Computed values

With DFT (PBE), we obtain for a (010)-oriented surface of MnP-type zirconium monotelluride (slab thickness = 7.6 Å) a surface energy of 0.9 J/m^2.
Calculations on a freestanding sheet of rhombohedral SnBiSbSe$_4$ in R3m, no. 160 (thickness of 2 layers) with DFT (LDA) yield a theoretical E$_g$ (direct) of 0.237 eV.
With DFT (r2SCAN), we obtain for rock-salt ScN in Fm-3m a DOS near E$_F$ (about ±0.4 eV) of 0.016 states/eV per atom.
Calculations on Pb substituting for Ga (next to 1 In and 3 Se) in In2Ga2SSe3 in P3m1 (under +1% of biaxial strain in the (0001) plane (on the ordered crystal's own axes), 1 in 8) with DFT (LDA) (remark: doubtful: it includes the strain energy of another functional's geometry) yield a ΔE$_{sub}$ of 1.3 eV.
With PBE+rVV10L, we obtain for a (10-10)-oriented surface of NiAs-type nickel bismuthide (slab thickness = 14.5 Å) a DOS near E$_F$ (about ±0.2 eV) of 0.791 states/eV per atom.
Calculations on Sb substituting for S (site 4 of 4) in monoclinic ordered W$_{0.5}$Mo$_{0.5}$STe in Pm, no. 6 (12.5% Sb doping) with PBE+D3(BJ) yield a DOS near E$_F$ (about ±0.4 eV) of 0.316 states/eV per atom.
Calculations on cubic TiNbRu$_2$ in Fm-3m, no. 225 with DFT (LDA) yield a DOS near E$_F$ (about ±0.4 eV) of 0.871 states/eV per atom.
In the lab, MoSSe (P3m1) shows an optical gap of 1.68 eV (film, 1 layer, photoluminescence). With PBE0, we obtain for trigonal MoSSe in P3m1, no. 156 a theoretical maximum gap around the Fermi energy of 1.696 eV and a theoretical occupied-unoccupied gap of 1.696 eV.
Calculations on Pt substituting for Co in orthorhombic CoNiSi$_2$ in Pmmm, no. 47 (1-in-8 doping, with -3.6% equibiaxial strain parallel to (100)) with DFT (PBEsol) yield a ΔE$_{sub}$ of 1.0 eV.
Calculations on orthorhombic zirconium(IV) selenide in Pca2$_1$, no. 29 with rSCAN (remark: doubtful: it includes the strain energy of another functional's geometry) yield an E$_f$ of -1.4 eV/atom.
Calculations on orthorhombic Ti$_2$NbVSi$_8$ in C222, no. 21 with SCAN yield a theoretical band-gap energy of 0.0 eV.
Calculations on neutral antisite Nb on the Ti sublattice in orthorhombic HfTiNbN$_3$ in Imm2, no. 44 (relative to the pure elements, supercell of 30 atoms) with PET-OMat-S (machine-learned potential) yield an E$_f$ of 1.5 eV.